DFT results

rhombohedral Bi (R-3m)
functional: optB86b-vdW
atomic volume: 35.4 Å^3/atom
experiment: volume = 35.38 Å³/atom (diffraction)

In$_{5}$Al$_{2}$P$_{2}$As$_{5}$ (R3m), uniaxial strain ε = +1% along [0001]
functional: DFT-PBEsol
strain energy: 0.824 meV atom⁻¹
applied uniaxial stress (σ > 0 for tension): 1.036 GPa

BaCaTi$_{2}$O$_{6}$ (barium calcium titanium oxide) (Fm-3m), under biaxial strain of +1% in the (110) plane
functional: rigid-ion Morse (force field)
remark: without LO-TO splitting
highest optical phonon frequency at Γ: 829 cm⁻¹

GaAlO$_{3}$ (gallium aluminum oxide) (R-3)
functional: SevenNet-0 (machine-learned potential)
formation energy per atom: -2.45 eV atom⁻¹